Calculated properties

Ca$_{2}$ScTaO$_{6}$ [I4/m, #87]; DFT-PBE (remark: doubtful); hole eff. mass (directional harmonic avg.): 0.815 m0
Ti$_{2}$MoNbRu$_{4}$ [Pmmm, #47], -2.4% biaxial strain in the (100) plane; DFT-PBE; lattice parameter a: 3.113 Å; lattice constant b: 5.923 Å; length of lattice vector c: 6.347 Å; theoretical density: 9.772 g/cm^3; average nearest-neighbour interatomic distance: 2.641 Å; smallest first-neighbour distance of niobium: 2.735 Å
MoNb$_{7}$N$_{8}$ [P2/m, #10]; DFT-PBEsol; average DOS within approximately ±0.4 eV of the Fermi level: 0.489 states/eV per atom
LiCaPbNbO6 [F-43m]; HSE06@PBE; theoretical E$_{g}$: 3.8 eV
Ge3C [P3m1], +2.4% biaxial strain in the (10-10) plane; DFT-PBEsol; average DOS within approximately ±0.2 eV of the Fermi level: 0.188 states/eV per atom; strain energy per atom: 11.98 meV/atom; half-trace of the in-plane stress tensor (compression negative): 4.533 GPa
Ga$_{3}$PSb$_{2}$ [P3m1, #156], at 4.5 GPa; DFT-PBE; lattice parameter a: 4.110 Å; length of lattice vector c: 20.42 Å; theoretical density: 5.377 g/cm^3; average nearest-neighbour interatomic distance: 2.489 Å; smallest first-neighbour distance of antimony: 2.565 Å; distance from Sb to its farthest first-shell neighbor: 2.638 Å
stannous sulfate, nanosheet, -0.5% biaxial strain in its plane; DFT-PBE; theoretical E$_{g}$: 4.4 eV
W$_{3}$MoS$_{8}$ [Pm, #6]; DFT (LDA) (remark: doubtful: it includes the strain energy of another functional's geometry); formation energy from the elements: -0.9 eV atom⁻¹
PbNi$_{2}$O$_{3}$ [Cmmm, #65], at 2 GPa; DFT-r2SCAN; lattice parameter a: 3.715 Å; lattice constant b: 11.62 Å; length of lattice vector c: 3.667 Å; theoretical density: 7.816 g/cm^3; average nearest-neighbour interatomic distance: 1.993 Å; smallest first-neighbour distance of nickel: 1.865 Å
CrNbS2Se2 [P2/m]; rev-vdW-DF2; V/N: 20 Å^3/atom
AuAgBr2 [R3m]; MACE-MPA-0 (machine-learned potential) (remark: without LO-TO splitting); highest phonon wavenumber at q = 0 (without LO–TO splitting): 117 cm^-1
copper monoselenide [P4$_{2}$/mmc, #131]; DFT-r2SCAN; V/N: 21 Å^3/atom; vs measured: CuSe (P63/mmc): volume = 19.31 Å³/atom (diffraction)
Mg$_{2}$CdZn$_{3}$O$_{6}$ [Cm, #8], +1% biaxial strain in the (001) plane; DFT-PBE (remark: doubtful: the differences between the cells may be largely numerical noise or rounding); hole eff. mass (directional harmonic avg.): 0.715 m0
Ge$_{2}$SnSiN$_{4}$ [I-4, #82]; DFT-r2SCAN; V/N: 14 Å^3/atom
Mn2Fe3 [C2/m]; MEAM (force field); lowest zone-center optical phonon frequency (negative if imaginary): 112.5 cm^-1
CsLaCl$_{4}$ [R-3m, #166]; DFT-PBEsol; theoretical E$_{g}$: 4.3 eV
rock salt sodium iodide, +1.6% biaxial strain in the (110) plane; DFT (LDA); V/N: 31 Å^3/atom; vs measured: unstrained NaI (Fm-3m): volume = 33.90 Å³/atom (diffraction)
Ta$_{6}$GeSi [Pm-3, #200], +0.5% biaxial strain in the (110) plane; DFT-PBEsol; V/N: 17 Å^3/atom
CdMnTe2 [Cm], -1.5% uniaxial strain along [100]; PBE+U; maximum site-projected spin moment: 4.512 μ_B
Be$_{3}$ZnO$_{4}$ [I-42m, #121], +1% biaxial strain in the (001) plane; DFT-PBEsol; theoretical smallest valence-to-conduction band gap at the same k-point: 4.320 eV
HfTi$_{3}$AlN$_{3}$ [P-3m1, #164]; DFT-PBE; V/N: 12 Å^3/atom
Ge$_{2}$Si$_{3}$ [C2/m, #12], -2% biaxial strain in the (001) plane; DFT (LDA); theoretical E$_{g}$: 0.2 eV
anti-NiAs-type niobium mononitride, started as NiAs type; DFT-PBE; theoretical density: 8.139 g/cm^3; average nearest-neighbour interatomic distance: 2.239 Å; lattice parameter a: 2.932 Å; length of lattice vector c: 5.862 Å; minimum Nb–neighbor distance d$_{min}$: 2.239 Å; vs measured: a = 2.968, c = 5.535 Å (δ (NbN II), hexagonal, X-ray powder diffraction); NbN (NaCl type, Fm-3m): density = 8.4 g/cm³
indium monoselenide, nanosheet; PW91; theoretical E$_{g}$: 1.7 eV